Simulation summary

r²SCAN run on Ni2AlSi2 (P-3m1) finished: density of states within about 0.4 eV of the Fermi energy = 0.251 states/eV per atom
GGA-PBEsol run on orthorhombic AgAlSe2 (Pmn21) finished: formation enthalpy = -0.48 eV atom⁻¹
AM05 run on orthorhombic AsTeY (Pnma) finished: calculated energy band gap = 0.00 eV
GGA-PBEsol run on orthorhombic GeIr (Pnma) finished: average volume per atom = 15.4 A^3/atom; vs expt.: volume 15.37 Å³/atom (diffraction)